First-principles data

DFT-PBEsol run on SrBF5 (space group Pmn21) finished: cell volume per atom = 11.8 Å³ per atom
DFT (LDA) run on Ca2Au4GaGe3 (space group P-4m2, tetragonal), +1% strain along [001], no Poisson relaxation finished: DOS within ~0.2 eV of EF = 0.415 states/eV per atom
HSE12s run on A7 P (space group R-3m), -3% biaxial strain in the (0001) plane, other dimensions held finished: calculated VBM–CBM gap = 0.00 eV; vs observed: unstrained P (black phosphorus (orthorhombic), Cmce): band gap 0.33 eV (4.4 K, scanning tunneling spectroscopy)
MACE-MPA-0 (machine-learned potential) run on Hf4S (space group Pm-3m, cubic) finished: min. optical phonon freq. at Γ (imag. as negative) = 29.96 cm⁻¹